DFT results

GGA-PBEsol gives Ni2PtCo3 [P2/m] (uniaxial strain ∥ [010]: +0.75%) a volume of 11.4 Å³/atom.
MACE-MPA-0 (machine-learned potential) predicts that lead tellurite [P21/c] has a volume of 19.4 Å³/atom. When PbTeO3 (C2/c) is measured, the volume is 17.79 Å³/atom (diffraction).